With DFT-PBEsol, we obtain for orthorhombic Mo2Co3Ni3 intermetallic (Pmmm) (in the Fe2Co3Ni3 lattice) a total density of states (TDOS) at E_F of 1.152 states/eV per atom. In experiments on In2S3 (tetragonal defect spinel, I41/amd), the highest zone-centre phonon is 367 cm⁻¹ (Raman scattering). With MACE-MPA-0 (machine-learned potential), we obtain for corundum-type indium(III) sulfide (remark: without LO-TO splitting) a highest optical phonon frequency at Γ of 311 cm-1.